Simulation summary

- galena (lead sulfide): r²SCAN volume 26.7 Å³/atom [lab value: volume 26.15 Å³/atom (diffraction)]
- BaCdFP (space group P4/nmm, no. 129), neutral barium vacancy, 32-site supercell, all Δμ = 0 relative to the elemental phases: PBE+D3(BJ) (remark: doubtful: it includes the strain energy of another functional's geometry) formation energy 6.60 eV